Relaxed structures from a DFT study of C on O's site in ZrSiO4 (I41/amd)

They can include metastable forms and reference structures, such as a clean host or a free molecule. Learned potentials proposed many of the starting structures, and made any amorphous part.

A periodic cell (CO167Si42Zr42, charge +6), relaxed in r2SCAN with forces of up to 0.17 eV/Å left:
252
Lattice="-13.2452 0 5.988 -6.6226 -13.2452 0 3.3113 3.3113 14.9701" pbc="T T T"
O -4.538 -8.294 0.348
Si -3.297 -4.922 0.733
O -6.662 -10.731 1.369
O -9.882 -12.781 1.828
O -3.308 -6.139 1.809
O -3.284 -3.702 1.808
Si -6.611 -4.907 2.25
Zr -3.374 -1.63 2.223
C -6.716 -11.216 2.506
O -1.194 -1.626 2.557
O -7.814 -8.305 2.655
O -5.396 -8.304 2.662
O -5.404 -1.621 2.674
O -5.494 -11.596 3.132
O -12.066 -11.587 3.325
O -7.687 -11.426 3.263
O -7.831 -4.938 3.313
O -5.387 -4.918 3.313
Zr -10.057 -11.555 3.703
Si -6.609 -8.243 3.746
Zr -9.924 -4.983 3.712
Zr -3.308 -4.89 3.741
Si -6.631 -1.637 3.737
O -9.923 -7.076 4.148
O -9.927 -2.894 4.148
O -3.248 -2.809 4.146
O -3.24 -0.386 4.14
O -9.909 -9.513 4.156
O -3.319 -6.956 4.154
O 0.332 -0.25 4.395
O -13.273 -9.533 4.825
O -6.581 -9.486 4.811
O -13.245 -7.105 4.814
O -6.612 -7.032 4.81
O -6.595 -2.853 4.814
O -6.613 -0.427 4.822
Si -9.922 -8.289 5.23
Zr -13.238 -5.067 5.186
Zr -6.611 -4.939 5.232
Si -9.94 -1.676 5.199
Si -3.245 -1.597 5.226
Zr -13.296 -11.602 5.278
Zr -6.666 -11.443 5.4
O -11.171 -11.594 5.646
O -8.716 -11.597 5.61
O -11.161 -5.019 5.646
O -8.707 -5.007 5.647
O -17.925 -11.621 5.744
O -4.521 -4.896 5.662
O -2.078 -4.919 5.658
O -15.44 -11.746 5.798
O -15.347 -8.277 6.332
O -11.146 -8.306 6.297
O -8.693 -8.29 6.293
O -4.543 -8.202 6.311
O -11.138 -1.721 6.312
O -8.696 -1.667 6.278
O -4.462 -1.628 6.297
O -1.986 -1.56 6.256
Zr -13.305 -1.887 6.592
Si -9.94 -11.602 6.71
Zr -13.233 -8.309 6.737
Si -9.932 -5.082 6.693
Si -3.3 -4.916 6.736
Zr -6.524 -1.651 6.699
Si -16.703 -11.603 6.796
Zr -6.625 -8.193 6.771
O 0.036 0.447 7.101
O -13.257 -10.394 7.168
O -6.623 -10.362 7.196
O -13.242 -6.224 7.155
O -6.613 -6.14 7.159
O -13.187 -3.788 7.172
O -6.646 -3.706 7.168
O -6.581 0.416 7.169
O -9.903 -10.386 7.781
O -9.937 -6.244 7.811
O -3.315 -6.139 7.803
O -9.929 -3.841 7.768
O -3.274 -3.694 7.804
O -3.289 0.429 7.782
O -16.543 -10.394 7.869
O -10.376 0.394 7.971
Zr -9.747 -1.906 8.076
Si -13.17 -11.609 8.229
Zr -9.935 -8.319 8.226
Zr -16.538 -8.171 8.201
Zr -3.308 -8.234 8.225
Si -13.227 -5.034 8.242
Si -6.62 -4.928 8.243
Zr -3.298 -1.636 8.257
Si 0.024 1.627 8.252
O -7.844 -8.253 8.648
O -5.391 -1.655 8.64
O -12.02 -1.453 8.596
O -14.473 -8.289 8.664
O -12.03 -8.312 8.652
O -5.41 -8.248 8.652
O -1.198 -1.658 8.685
O -7.839 -1.588 8.668
Si -11.582 0.029 9.249
O -14.419 -11.649 9.29
O -11.981 -11.581 9.313
O -14.447 -4.954 9.301
O -12.008 -4.961 9.307
O -7.855 -4.939 9.3
O -5.403 -4.931 9.315
O -1.201 1.611 9.297
O 1.239 1.631 9.309
Si -13.243 -8.299 9.73
Si -6.628 -8.263 9.728
Zr -3.306 -4.94 9.736
Si -13.353 -1.709 9.694
Si -6.588 -1.638 9.733
Zr -3.268 1.657 9.723
Zr -16.282 -11.25 9.84
Zr -9.919 -5.04 9.759
Si 0.013 -1.661 9.782
O -9.923 -9.506 10.145
O -3.314 -7.034 10.128
O -9.968 -2.794 10.076
O -3.303 -0.426 10.148
O -16.533 -9.343 10.177
O -9.951 -7.073 10.162
O -3.305 -2.859 10.164
O -10.258 -0.314 10.202
O -13.277 -9.521 10.799
O -6.631 -9.49 10.79
O -13.232 -7.067 10.792
O -6.64 -7.046 10.804
O -6.628 -2.859 10.795
O -13.253 -2.807 10.808
O -6.593 -0.413 10.791
O 0.018 -0.435 10.83
Si -9.947 -8.297 11.231
Si -3.318 -8.26 11.17
Zr -13.245 -5.018 11.231
Zr -6.61 -4.958 11.235
Si -10 -1.673 11.242
Si -3.303 -1.639 11.233
Zr 0.013 1.662 11.236
Si -16.556 -8.113 11.262
Zr -6.513 1.653 11.272
O -17.748 -11.481 11.567
O -8.722 -4.952 11.639
O -11.151 -4.935 11.646
O -2.064 1.68 11.645
O -15.304 -11.525 11.675
O -4.526 -4.966 11.679
O -2.09 -4.984 11.685
O -4.488 1.675 11.656
O 2.099 1.726 11.671
O -8.74 -1.561 12.219
O -11.163 -8.291 12.302
O -8.727 -8.272 12.301
O -4.533 -8.256 12.262
O -15.333 -8.197 12.307
O -11.211 -1.679 12.299
O -4.528 -1.631 12.299
O -2.089 -1.635 12.308
Si -16.57 -11.55 12.725
Zr -13.238 -8.287 12.74
Zr -6.67 -8.268 12.699
Si -9.932 -4.948 12.729
Si -3.308 -4.939 12.749
Zr -6.608 -1.655 12.711
Zr 0 -1.66 12.738
Si -3.269 1.689 12.73
Zr -13.237 -1.745 12.87
O -6.623 -10.346 13.142
O -13.242 -6.193 13.139
O -6.628 -3.743 13.144
O -6.606 0.441 13.14
O -0.001 0.449 13.148
O -13.22 -10.373 13.153
O -6.605 -6.19 13.158
O -13.248 -3.773 13.163
O -16.581 -10.337 13.784
O -9.914 -10.344 13.806
O -9.932 -6.167 13.799
O -9.924 -3.713 13.78
O -3.303 -3.718 13.822
O -9.974 0.449 13.753
O -3.291 0.469 13.796
O -3.314 -6.15 13.877
Zr -3.357 -8.201 14.042
Zr -9.94 -8.257 14.233
Si -13.246 -5.001 14.241
Si -6.617 -4.961 14.222
Zr -9.911 -1.641 14.238
Zr -3.304 -1.6 14.207
Si -6.622 1.652 14.225
Si -0.021 1.676 14.201
O -14.464 -8.279 14.647
O -7.816 -8.267 14.64
O -5.394 -1.651 14.633
O -7.836 -1.648 14.611
O -1.208 -1.63 14.643
O -12.028 -8.271 14.651
O -5.335 -8.31 14.672
O -12.021 -1.663 14.679
O -14.464 -4.978 15.31
O -12.023 -4.973 15.301
O -7.833 -4.96 15.299
O -5.387 -4.966 15.297
O -7.852 1.652 15.282
O -5.408 1.656 15.3
O -1.216 1.693 15.301
O 1.224 1.672 15.259
Si -13.248 -8.279 15.724
Si -6.597 -8.264 15.703
Zr -9.935 -4.961 15.719
Zr -3.318 -4.824 15.742
Si -6.619 -1.651 15.697
Zr -9.926 1.675 15.715
Zr -3.33 1.686 15.709
O -16.559 -9.485 16.115
O -9.92 -2.865 16.127
O -9.928 -0.421 16.141
O -3.302 -0.399 16.132
O -9.96 -9.485 16.157
O -9.958 -7.052 16.156
O -3.293 -2.833 16.154
O -13.249 -9.498 16.803
O -13.248 -7.071 16.814
O -6.611 -7.055 16.788
O -13.25 -2.886 16.821
O -6.611 -2.872 16.773
O -6.638 -0.438 16.775
Si -9.985 -8.268 17.224
Zr -13.246 -4.978 17.231
Zr -6.638 -4.95 17.205
Si -9.93 -1.653 17.204
Zr -6.622 1.646 17.198
O -11.16 -4.984 17.643
O -8.714 -4.997 17.645
O -4.54 1.669 17.647
O -8.709 1.703 17.657
O -15.363 -8.264 18.267
O -11.181 -8.283 18.339
O -11.145 -1.681 18.284
O -8.713 -1.673 18.282
Zr -13.255 -8.298 18.706
Si -9.942 -5.012 18.706
Si -9.927 1.699 18.713
O -6.658 2.875 19.142
O -13.252 -6.236 19.189
O -13.247 -3.765 19.153
O -9.948 0.415 19.742
O -9.919 2.868 19.896
Si -13.251 -4.983 20.219
O -11.997 -1.628 20.637

A periodic cell (CO63Si16Zr16, charge +5, net moment 1 μB), relaxed in HSE06 with forces of up to 0.23 eV/Å left:
96
Lattice="6.6226 -6.6226 5.988 6.6226 6.6226 5.988 -6.6226 -6.6226 5.988" pbc="T T T"
O -1.199 -1.636 2.594
O 1.205 -1.635 2.624
Si -0.005 -1.664 3.711
Zr 3.444 1.42 3.911
O 3.332 -2.97 4.132
O 3.335 -0.566 4.197
O 0.019 -2.896 4.782
O -0.02 -0.466 4.81
Zr -0.015 -4.941 5.279
Si 3.298 -1.798 5.259
O 2.426 -4.998 5.561
O -4.572 -5.089 5.678
O 4.575 1.609 5.709
O -2.122 -4.851 5.763
O 2.135 1.555 5.764
O 4.516 -1.801 6.329
O 2.081 -1.698 6.325
O 5.037 -4.876 6.532
Zr 0.032 -1.667 6.74
Zr 6.56 -1.559 6.675
Zr 6.607 4.8 6.747
Si -3.379 -4.996 6.782
Si 3.36 1.616 6.808
Si 3.343 -4.979 6.865
O 0.091 -3.743 7.138
O 0.02 -6.144 7.156
O 6.662 0.424 7.165
O 6.628 2.823 7.172
O 6.783 -3.787 7.554
C 5.876 -4.852 7.714
O 3.186 -6.242 7.832
O -3.227 -6.175 7.868
O 3.149 -3.758 7.886
O 3.373 0.408 7.874
O 3.368 2.842 7.856
Zr -3.311 -8.303 8.21
Zr 3.3 -8.317 8.233
Si 0.014 -4.933 8.241
Zr 3.264 -1.66 8.284
Si 6.605 1.616 8.261
O 7.848 -1.799 8.601
O 5.397 -1.524 8.598
O -1.216 -8.303 8.681
O 1.202 -8.294 8.695
O -1.218 -1.703 8.701
O 1.195 -1.561 8.699
O 5.357 -5.033 8.87
Si 7.985 -3.54 8.878
O -1.224 -4.869 9.29
O 7.826 1.586 9.324
O 8.025 -5.06 9.439
O 1.19 -5 9.352
O 5.426 1.616 9.375
Zr 9.864 1.641 9.566
Zr 3.263 -4.996 9.707
Si 6.542 -1.595 9.694
Zr 3.355 1.639 9.737
Si -0.012 -8.295 9.764
Si -0.001 -1.624 9.788
O 3.364 -7.086 10.139
O 9.611 -2.936 10.061
O 9.952 -0.482 10.088
O 3.278 -9.524 10.158
O 6.834 -3.116 10.246
O 3.335 -2.865 10.153
O 3.334 -0.426 10.195
O -0.069 -7.06 10.814
O 0.039 -2.874 10.831
O 0.006 -9.504 10.875
O 6.631 -0.528 10.861
O -0.047 -0.425 10.934
Zr 0.146 -11.584 11.054
Si 3.303 -8.294 11.215
Zr 6.72 -5.093 11.224
Zr 0.052 -4.963 11.218
Si 3.326 -1.662 11.245
Si 9.84 -1.704 11.186
O 4.594 -4.952 11.506
O 2.127 -4.975 11.616
O 11.101 -1.754 12.222
O 4.532 -8.347 12.313
O 2.086 -8.225 12.293
O 4.57 -1.698 12.301
O 8.653 -1.703 12.297
O 2.101 -1.641 12.324
Si 3.394 -4.938 12.613
Zr 6.623 -1.599 12.854
O 6.566 -6.19 13.141
O 6.602 -3.744 13.056
O 3.385 -6.159 13.707
O 3.338 -3.761 13.73
O 2.825 -10.35 13.816
Zr 3.44 -8.16 14.14
Si 6.587 -4.937 14.169
O 7.832 -4.943 15.239
O 5.41 -4.956 15.338

A periodic cell (CO63Si16Zr16, charge +3, net moment 1 μB), relaxed in HSE06 with forces of up to 0.41 eV/Å left:
96
Lattice="6.6226 -6.6226 5.988 6.6226 6.6226 5.988 -6.6226 -6.6226 5.988" pbc="T T T"
O -1.252 -1.769 2.722
O 1.185 -1.59 2.66
Si -0.018 -1.63 3.763
Zr 3.411 1.573 3.906
O 3.285 -2.878 4.15
O 3.283 -0.458 4.218
O -0.006 -0.382 4.818
O 0.043 -2.837 4.856
Zr 0.024 -4.936 5.256
Si 3.277 -1.697 5.26
O -4.57 -5.151 5.701
O 4.537 -4.972 5.701
O -2.107 -4.905 5.732
O 2.103 -4.928 5.664
O 4.576 1.609 5.73
O 2.157 1.63 5.75
O 4.508 -1.696 6.312
O 2.093 -1.682 6.363
Zr 6.545 -1.557 6.613
Si -3.346 -5.068 6.73
Si 3.298 -4.982 6.757
Zr 0.034 -1.653 6.754
Si 3.37 1.631 6.827
Zr 6.605 4.889 6.78
O 6.887 -3.621 7.092
O -0.006 -6.162 7.155
O 0.007 -3.726 7.182
O 6.687 0.424 7.2
O 6.626 2.839 7.177
C 6.154 -6.094 7.494
O -3.707 -3.735 7.749
O 3.176 -6.206 7.821
O -3.273 -6.149 7.911
O 3.356 -3.794 7.874
O 3.358 0.411 7.876
O 3.349 2.85 7.88
Zr -3.324 -8.289 8.227
Si -0.022 -4.953 8.234
Zr 3.296 -8.308 8.259
Si 7.939 -3.644 8.275
Zr 3.31 -1.671 8.28
Si 6.64 1.642 8.278
O 5.638 -5.594 8.433
O 1.2 -8.256 8.64
O -1.238 -8.245 8.644
O 5.45 -1.627 8.613
O -1.168 -1.612 8.681
O 1.24 -1.629 8.706
O 7.872 -2.049 8.803
O 1.179 -4.958 9.341
O -1.235 -4.91 9.313
O 7.873 1.66 9.323
O 7.914 -4.73 9.435
O 5.435 1.644 9.366
Si -0.02 -8.246 9.701
Zr 3.181 -5.005 9.704
Zr 9.948 1.686 9.743
Si 6.524 -1.701 9.8
Si 0.037 -1.614 9.793
Zr 3.32 1.642 9.772
O 10.044 -2.886 10.129
O 9.912 -0.445 10.145
O 3.223 -9.514 10.229
O 3.319 -7.072 10.162
O 3.328 -2.897 10.167
O 3.35 -0.46 10.171
O -0.028 -9.448 10.784
O -0.034 -7.018 10.78
O 0.004 -2.87 10.825
O 6.442 -2.939 10.824
O 6.679 -0.462 10.8
O -0.009 -0.422 10.899
Zr -0.01 -11.542 11.236
Si 3.31 -1.673 11.248
Si 9.939 -1.684 11.23
Si 3.285 -8.271 11.268
Zr 0.034 -4.928 11.262
Zr 6.724 -4.971 11.36
O 4.573 -4.988 11.518
O 2.125 -4.966 11.647
O 4.529 -8.301 12.34
O 2.091 -1.651 12.327
O 8.696 -1.745 12.273
O 4.523 -1.625 12.325
O 11.133 -1.64 12.336
O 2.096 -8.165 12.383
Si 3.394 -4.935 12.668
Zr 6.613 -1.64 12.751
O 6.645 -6.173 13.182
O 6.643 -3.757 13.177
O 3.398 -6.136 13.785
O 3.379 -3.735 13.76
Zr 3.472 -8.12 14.237
Si 6.642 -4.96 14.272
O 5.417 -4.961 15.333
O 7.858 -4.964 15.335

A periodic cell (CO63Si16Zr16, charge +1, net moment 1 μB), relaxed in HSE06 with forces of up to 0.23 eV/Å left:
96
Lattice="6.6226 -6.6226 5.988 6.6226 6.6226 5.988 -6.6226 -6.6226 5.988" pbc="T T T"
O -1.029 -1.089 2.569
O 1.29 -1.77 2.661
Zr 3.288 1.654 3.743
Si 0.142 -1.551 3.754
O 3.368 -2.886 4.166
O 3.314 -0.452 4.16
O -0.108 -2.81 4.728
O 0.12 -0.375 4.845
Zr -0.02 -4.947 5.219
Si 3.335 -1.669 5.237
O 2.089 -4.945 5.649
O 4.53 1.637 5.648
O -4.568 -5.009 5.659
O -2.124 -4.96 5.652
O 4.532 -5.01 5.656
O 2.101 1.689 5.676
O 2.103 -1.685 6.295
O 4.549 -1.667 6.32
Zr 6.707 4.801 6.606
Si -3.342 -4.977 6.732
Si 3.307 -4.962 6.729
Zr 6.638 -1.706 6.744
Zr 0.007 -1.619 6.734
Si 3.323 1.665 6.737
O -0.004 -6.155 7.127
O 6.606 -3.97 7.113
O -0.013 -3.723 7.129
O 6.632 0.377 7.16
O 6.561 2.806 7.154
C 6.201 -6.659 7.712
O -3.352 -6.192 7.812
O 3.312 -6.172 7.816
O -3.322 -3.758 7.804
O 3.309 -3.749 7.805
O 3.313 0.444 7.807
O 3.344 2.882 7.819
Zr -3.267 -8.292 8.227
Zr 3.253 -8.253 8.211
Si -0.016 -4.944 8.21
Zr 3.324 -1.66 8.22
Si 6.61 1.591 8.232
Si 6.524 -4.985 8.378
O -1.195 -8.262 8.646
O 5.427 -1.709 8.646
O 7.841 -1.704 8.634
O -1.208 -1.624 8.641
O 1.227 -1.624 8.626
O 1.228 -8.27 8.65
O -1.231 -4.98 9.288
O 1.198 -4.971 9.29
O 5.396 1.619 9.306
O 7.822 1.66 9.309
O 7.814 -4.914 9.358
O 5.357 -4.744 9.465
Si 0.009 -8.283 9.726
Si 6.639 -1.651 9.728
Si 0.015 -1.639 9.698
Zr 3.315 1.648 9.723
Zr 9.914 1.644 9.73
Zr 3.281 -4.942 9.758
O 3.404 -9.461 10.104
O 3.314 -7.053 10.139
O 3.295 -2.859 10.142
O 9.948 -2.878 10.144
O 3.34 -0.435 10.132
O 9.95 -0.452 10.16
O 0.02 -2.898 10.729
O 0.002 -9.509 10.795
O 0.013 -7.087 10.813
O 0.029 -0.44 10.81
O 6.633 -0.41 10.776
O 6.667 -2.819 10.854
Zr -0.024 -11.579 11.136
Si 3.334 -8.27 11.217
Zr -0.022 -5.022 11.194
Si 9.957 -1.673 11.231
Si 3.346 -1.645 11.209
Zr 6.615 -4.895 11.286
O 2.066 -4.957 11.652
O 4.506 -4.994 11.694
O 2.1 -8.329 12.274
O 4.537 -8.237 12.304
O 2.131 -1.657 12.282
O 11.158 -1.731 12.326
O 4.553 -1.645 12.292
O 8.734 -1.634 12.31
Si 3.279 -4.979 12.741
Zr 6.632 -1.615 12.708
O 6.625 -6.159 13.152
O 6.615 -3.717 13.16
O 3.251 -6.196 13.816
O 3.301 -3.759 13.808
Zr 3.32 -8.29 14.221
Si 6.618 -4.944 14.215
O 5.401 -4.967 15.287
O 7.838 -4.936 15.284

A periodic cell (CO63Si16Zr16, net moment 2 μB), relaxed in HSE06 with forces of up to 0.33 eV/Å left:
96
Lattice="6.6226 -6.6226 5.988 6.6226 6.6226 5.988 -6.6226 -6.6226 5.988" pbc="T T T"
O -1.227 -1.695 2.665
O 1.227 -1.694 2.665
Si 0 -1.654 3.724
Zr 3.313 1.662 3.752
O 3.325 -2.877 4.166
O 3.306 -0.439 4.159
O 0.001 -2.861 4.819
O -0.001 -0.422 4.788
Zr -0.001 -4.957 5.246
Si 3.313 -1.656 5.234
O -4.548 -4.981 5.666
O -2.108 -4.968 5.663
O 2.108 -4.968 5.663
O 4.549 -4.98 5.665
O 2.102 1.65 5.681
O 4.534 1.647 5.659
O 2.098 -1.653 6.308
O 4.529 -1.652 6.312
Si -3.326 -4.97 6.739
Si 3.326 -4.97 6.738
Zr 0 -1.651 6.715
Zr 6.623 -1.654 6.731
Si 3.323 1.65 6.743
Zr 6.623 4.849 6.674
O 6.623 -3.718 7.146
O 6.623 2.808 7.145
O 0.001 -6.174 7.153
O 0.001 -3.747 7.153
O 6.623 0.408 7.164
C 6.621 -6.289 7.297
O -3.339 -6.18 7.82
O 3.34 -6.18 7.82
O -3.318 -3.749 7.807
O 3.317 -3.749 7.807
O 3.327 0.436 7.819
O 3.322 2.865 7.819
Zr -3.323 -8.282 8.228
Zr 3.323 -8.283 8.229
Si 0 -4.962 8.231
Zr 3.314 -1.659 8.232
Si 6.623 1.618 8.242
Si 6.623 -4.828 8.324
O -1.219 -8.274 8.647
O 1.219 -8.273 8.647
O -1.218 -1.66 8.63
O 1.219 -1.659 8.63
O 5.406 -1.656 8.663
O 7.84 -1.655 8.663
O -1.218 -4.974 9.303
O 1.219 -4.974 9.303
O 5.408 1.644 9.316
O 7.838 1.643 9.317
O 5.396 -4.825 9.383
O 7.85 -4.827 9.383
Si 0 -8.282 9.717
Zr 3.311 -4.96 9.742
Si 0 -1.663 9.698
Si 6.623 -1.64 9.739
Zr 3.316 1.652 9.732
Zr 9.93 1.652 9.731
O 3.318 -7.061 10.147
O 3.304 -2.87 10.147
O 9.941 -2.87 10.147
O 3.297 -9.5 10.154
O 3.308 -0.439 10.151
O 9.938 -0.439 10.15
O 0 -9.498 10.789
O 0 -7.071 10.799
O 0 -2.897 10.759
O 6.623 -2.836 10.839
O 0 -0.448 10.771
O 6.622 -0.418 10.806
Zr 0.001 -11.586 11.169
Si 3.31 -8.278 11.222
Zr 0 -4.995 11.213
Si 3.316 -1.657 11.223
Si 9.93 -1.657 11.223
Zr 6.622 -4.941 11.253
O 2.089 -4.976 11.647
O 4.521 -4.972 11.67
O 2.094 -8.274 12.3
O 4.526 -8.276 12.296
O 2.099 -1.681 12.291
O 11.147 -1.681 12.291
O 4.527 -1.647 12.304
O 8.719 -1.645 12.304
Si 3.3 -4.972 12.731
Zr 6.623 -1.639 12.721
O 6.623 -6.182 13.139
O 6.623 -3.747 13.149
O 3.296 -6.187 13.806
O 3.3 -3.757 13.807
Zr 3.308 -8.282 14.22
Si 6.623 -4.969 14.214
O 5.403 -4.97 15.284
O 7.843 -4.971 15.284

A periodic cell (CO63Si16Zr16, charge -1, net moment 1 μB), relaxed in HSE06:
96
Lattice="6.6226 -6.6226 5.988 6.6226 6.6226 5.988 -6.6226 -6.6226 5.988" pbc="T T T"
O -1.241 -1.733 2.686
O 1.242 -1.733 2.686
Si 0 -1.657 3.72
Zr 3.3 1.66 3.75
O 3.33 -2.874 4.167
O 3.308 -0.438 4.16
O 0.001 -2.862 4.827
O 0 -0.428 4.788
Zr 0 -4.961 5.245
Si 3.316 -1.654 5.235
O -4.513 -4.952 5.651
O -2.09 -4.973 5.673
O 2.091 -4.973 5.672
O 4.514 -4.951 5.651
O 2.099 1.649 5.681
O 4.526 1.649 5.659
O 2.097 -1.654 6.301
O 4.523 -1.643 6.319
Si -3.315 -4.967 6.74
Si 3.315 -4.967 6.74
Zr 0 -1.659 6.709
Zr 6.623 -1.656 6.732
Si 3.319 1.65 6.744
Zr 6.623 4.943 6.686
C 6.622 -6.23 7.148
O 6.623 2.825 7.147
O 0.001 -6.187 7.162
O 0.001 -3.758 7.154
O 6.624 -3.646 7.225
O 6.623 0.417 7.171
O -3.334 -6.181 7.818
O 3.335 -6.181 7.818
O -3.313 -3.749 7.811
O 3.312 -3.749 7.811
O 3.327 0.433 7.816
O 3.316 2.867 7.817
Zr -3.329 -8.282 8.231
Zr 3.329 -8.282 8.231
Si 0 -4.971 8.236
Zr 3.317 -1.657 8.23
Si 6.623 1.637 8.24
Si 6.623 -4.894 8.279
O -1.221 -1.69 8.612
O 1.221 -1.69 8.612
O -1.218 -8.284 8.655
O 1.218 -8.284 8.655
O 5.398 -1.631 8.679
O 7.848 -1.63 8.679
O -1.223 -4.978 9.3
O 1.224 -4.978 9.3
O 7.839 1.65 9.318
O 5.407 1.65 9.319
O 5.401 -4.853 9.376
O 7.845 -4.854 9.376
Si 0 -8.287 9.733
Zr 3.323 -4.963 9.738
Si 0 -1.695 9.682
Si 6.623 -1.639 9.742
Zr 3.303 1.656 9.736
Zr 9.943 1.656 9.736
O 3.316 -7.061 10.148
O 3.31 -2.87 10.15
O 9.936 -2.87 10.15
O 3.293 -9.497 10.155
O 3.302 -0.44 10.152
O 9.944 -0.44 10.152
O 0 -2.921 10.742
O 0.001 -0.471 10.716
O 0 -9.485 10.819
O 0 -7.055 10.793
O 6.623 -2.841 10.837
O 6.623 -0.422 10.817
Si 3.308 -8.277 11.223
Zr 0 -4.978 11.228
Zr 6.623 -4.95 11.237
Si 3.318 -1.656 11.226
Si 9.929 -1.656 11.226
Zr 0 -11.632 11.255
O 2.097 -4.974 11.647
O 4.524 -4.973 11.669
O 2.1 -8.265 12.306
O 4.527 -8.277 12.29
O 2.108 -1.68 12.298
O 11.138 -1.681 12.298
O 4.532 -1.647 12.303
O 8.714 -1.647 12.303
Si 3.304 -4.972 12.732
Zr 6.623 -1.654 12.734
O 6.623 -6.194 13.136
O 6.623 -3.758 13.151
O 3.297 -6.189 13.804
O 3.308 -3.756 13.805
Zr 3.306 -8.28 14.218
Si 6.623 -4.983 14.222
O 5.391 -4.986 15.271
O 7.856 -4.986 15.27

A periodic cell (CO63Si16Zr16, charge +5, net moment 1 μB), relaxed in DD-RSH-CAM with forces of up to 0.24 eV/Å left:
96
Lattice="6.6226 -6.6226 5.988 6.6226 6.6226 5.988 -6.6226 -6.6226 5.988" pbc="T T T"
O -1.194 -1.652 2.596
O 1.195 -1.661 2.622
Si -0.006 -1.669 3.708
Zr 3.441 1.42 3.922
O 3.335 -2.95 4.122
O 3.329 -0.565 4.196
O 0.005 -2.888 4.787
O -0.007 -0.473 4.8
Zr -0.071 -4.936 5.279
Si 3.3 -1.793 5.254
O 2.527 -4.993 5.564
O -4.59 -5.068 5.672
O 4.569 1.599 5.714
O -2.157 -4.857 5.766
O 2.145 1.551 5.768
O 4.514 -1.788 6.318
O 2.091 -1.71 6.322
O 5.089 -4.886 6.58
Zr 0.036 -1.67 6.734
Zr 6.559 -1.553 6.672
Zr 6.603 4.772 6.744
Si -3.414 -4.989 6.785
Si 3.361 1.614 6.81
Si 3.4 -4.977 6.881
O 0.022 -6.134 7.146
O 0.059 -3.753 7.137
O 6.668 0.421 7.177
O 6.625 2.802 7.172
O 6.782 -3.782 7.593
O 3.215 -6.228 7.848
C 5.896 -4.841 7.758
O -3.257 -6.161 7.865
O 3.179 -3.761 7.893
O 3.371 0.414 7.877
O 3.368 2.836 7.853
Zr -3.315 -8.304 8.207
Zr 3.303 -8.312 8.234
Si 0.013 -4.937 8.24
Zr 3.268 -1.66 8.288
Si 6.605 1.608 8.266
O 7.849 -1.811 8.601
O 5.409 -1.529 8.596
O -1.207 -8.291 8.679
O 1.193 -8.293 8.69
O -1.21 -1.687 8.692
O 1.191 -1.588 8.695
O 5.355 -4.994 8.9
Si 7.97 -3.539 8.869
O 1.186 -4.989 9.342
O -1.214 -4.903 9.294
O 7.808 1.593 9.343
O 5.423 1.615 9.371
O 8.037 -5.037 9.462
Zr 9.852 1.649 9.565
Zr 3.267 -4.993 9.716
Si 6.548 -1.606 9.688
Zr 3.349 1.644 9.727
Si -0.012 -8.297 9.762
Si -0.002 -1.633 9.779
O 3.352 -7.095 10.138
O 9.637 -2.925 10.067
O 9.947 -0.489 10.08
O 3.28 -9.517 10.159
O 6.848 -3.113 10.238
O 3.34 -2.848 10.157
O 3.321 -0.426 10.198
O -0.055 -7.071 10.815
O 0.02 -2.874 10.825
O 0.001 -9.502 10.866
O 6.618 -0.549 10.857
O -0.035 -0.435 10.913
Zr 0.142 -11.591 11.012
Si 3.302 -8.293 11.215
Zr 6.722 -5.098 11.221
Zr 0.055 -4.972 11.213
Si 3.323 -1.654 11.247
Si 9.841 -1.699 11.184
O 4.583 -4.962 11.518
O 2.128 -4.971 11.612
O 11.094 -1.739 12.224
O 4.522 -8.335 12.312
O 2.092 -8.23 12.29
O 4.552 -1.682 12.311
O 8.661 -1.692 12.295
O 2.101 -1.65 12.32
Si 3.384 -4.941 12.614
Zr 6.624 -1.596 12.854
O 6.601 -3.75 13.049
O 6.578 -6.187 13.129
O 3.366 -6.151 13.708
O 3.33 -3.768 13.726
O 2.805 -10.347 13.82
Zr 3.439 -8.153 14.142
Si 6.587 -4.94 14.151
O 7.823 -4.943 15.222
O 5.417 -4.96 15.314
